Computed values

Compound, Space group, Case, Method, Remark, Result, experiment
CdF2, Fm-3m, on the lattice of HgF2, PBE, -, "lowest zone-center optical phonon frequency (negative if imaginary) 139.1 cm⁻¹; orientationally averaged electronic relative permittivity εr,∞ 2.884; mean long-wavelength refractive index 1.698; ne − no 0.000", "unstrained CdF2 (Fm-3m): refractive index 1.56 (at 589 nm, 298 K); unstrained CdF2 (fluorite, Fm-3m): electronic permittivity 2.4"
beta-Si3N4, P63/m, P63/m before relaxation, HSE06@PBE, -, calculated min. direct gap 5.961 eV, "Si3N4 (Fd-3m): band gap 4.85 eV (powder, soft X-ray emission and absorption)"
Cd1 Mg2 O4 Zn1, Pm, applied [001]–[010] shear of +3.38%, AM05, doubtful, hole conductivity effective mass (directional harmonic mean) 0.723 m_0, -
L10 PtFe, -, -, PBEsol, -, density of states within about 0.4 eV of the Fermi energy 1.117 states/eV per atom; largest atomic spin magnetic moment 2.979 μB, "ordered moment 2.8 μB (for Fe, by neutron diffraction, on a bulk sample)"
CaInCo2Al8, Cmmm, -, PBE, -, volumetric mass density 3.699 g/cm³; mean NN distance 2.537 Å; unit cell dimension a 7.916 Å; unit-cell parameter b 14.29 Å; length of lattice vector c 3.879 Å; mean distance d_avg of the 2 nearest atoms from the In site 2.455 Å, -
Li1 O3 Zn2, C2/c, under uniaxial strain of -1.6% in the [010] direction, r²SCAN, doubtful, density of states within about 0.4 eV of the Fermi energy 0.544 states/eV per atom, -
Al3 As1 Ga1 P3, R3m, under uniaxial strain of +3% in the [0001] direction, PBEsol, -, hole conductivity effective mass (directional harmonic mean) 0.295 m_0; total energy per atom referenced to zero strain 8.235 meV/atom; uniaxial stress (tension positive) 4.246 GPa, -
Ga2 Ir1 Li1, Fm-3m, -, MACE-MPA-0 (machine-learned potential), -, ΔHf -0.51 eV per atom, -
C4 Hf2 Nb1 Ta1, Imma, Imma atomic arrangement with 62% mixed pairs, WC, doubtful: it includes the strain energy of another functional's geometry, energy relative to the ordered P2/m structure 12.07 meV/atom, -
Hf2 Ir1 Si8 Ti5, Pm, -, LDA, -, calculated band gap 0.00 eV, -
Fe1 Mn1 Pt1, Fmm2, -, MACE-MPA-0 (machine-learned potential), -, elastic Debye temperature θD 330.0 K, -
O6 Pb2 Ru1 Ti1, P4/mmm, -, LDA, -, bulk modulus B0 215 GPa, -
B3 MgO, -, -, PBEsol, -, bulk modulus B0 122 GPa, "MgO (B1 halite (rocksalt), Fm-3m): bulk modulus 159.6 GPa (single crystal, single-crystal synchrotron XRD in diamond-anvil cell)"
Bi1 Sb1 Se4, P-6m2, -, LDA, -, density of states within about 0.2 eV of the Fermi energy 0.689 states/eV per atom, -
Ge3 Se4 Sn1, Pm, under uniaxial strain of -1.5% in the [010] direction, LDA, -, volume per atom 22.3 Å³ per atom, -
Co3ZnF8, P2/m, +3% uniaxial strain along [010], r²SCAN, -, largest atomic spin magnetic moment 2.703 μB, -